First-principles data

Crystal  Symmetry  System  experimental value  Method  Remark  Result
ordered Mg0.5Zn0.5Se  R-3m, #166  uniaxially strained by -2% along [0001]  -  HSE06@PBE  -  calculated bandgap energy 1.09 eV
Ni  Fm-3m, #225  -  bulk modulus 186 GPa (isothermal)  GGA-PBEsol  -  bulk modulus 227 GPa
Ta3VS10  Pm, #6  -  -  revPBE  -  enthalpy of formation -0.66 eV/atom
Hf2Pt2Se3S5  -  ultrathin sheet, biaxially strained in plane by +3%  -  GGA-PBEsol  -  E_vac − E_CBM 4.72 eV
Cs2PdI6  I4/mmm, #139  ε_biax = +1% in the (001) plane  -  MACE-MPA-0 (machine-learned potential)  without LO-TO splitting  top zone-centre optical mode 195 cm^-1
CoNi3  I4/mmm  +2% uniaxial strain along [001]  unstrained CoNi3 (alloy, Fm-3m): saturation moment per atom 0.9625 μB (magnetic induction)  DFT-LDA  -  total magnetic moment per atom 0.85 Bohr magnetons per atom
CsCl-type PdLi  -  ε_biax = +2% in the (001) plane  -  DFT-LDA  -  electronic density of states near the Fermi level (within about 0.2 eV) 0.336 states/eV per atom; avg. Fermi velocity v_F 7.755 10⁵ m/s; E_strained − E_unstrained 3.055 meV per atom; mean in-plane stress σ_∥ (positive = tensile) 2.223 GPa
FeCo4Ni3  P-4m2, #115  -  -  MEAM (force field)  -  bulk modulus 203 GPa
ZrNb2Si3O12  P1, #1  -  -  GGA-PBEsol  -  cell volume per atom 15.8 A^3/atom
ordered Ga0.5Al0.5As  Cm, #8  uniaxially strained by +1.6% along [100]  -  GGA-PBEsol  -  cell volume per atom 23.2 A^3/atom
NbMoN2  P-3m1, #164  under +3% shear between [1-100] and [0001]  -  GGA-PBEsol  -  nearest-neighbor distance averaged over all atoms 2.158 Å; d_min(Nb–first shell) 2.174 Å; maximum distance from Nb to its first-shell neighbors 2.223 Å
Sn2SiC  P-6m2  -  -  rev-vdW-DF2  -  electronic density of states near the Fermi level (within about 0.2 eV) 0.450 states/eV per atom; avg. Fermi velocity v_F 3.830 10⁵ m/s
Li4Au2GePb  R3m, #160  -  -  GGA-PBE  -  density ρ 8.530 g cm⁻³; nearest-neighbor distance averaged over all atoms 2.686 Å; lattice parameter a 4.556 Å; c 22.79 Å; average Ge-site bond length (8 nearest neighbors) 2.725 Å
Y3Pd4  R-3, #148  -  -  r²SCAN  -  lattice parameter a 13.20 Å; c 5.727 Å; density ρ 7.980 g cm⁻³; nearest-neighbor distance averaged over all atoms 2.849 Å
Al4P3As  Amm2  -  -  MACE-MPA-0 (machine-learned potential)  -  Debye characteristic temperature from elastic data 476.7 K
ordered Sn0.375Si0.625  Cm, #8  under uniaxial strain of -3.6% in the [100] direction, other dimensions fixed  -  DFT-LDA  -  calculated bandgap energy 0.00 eV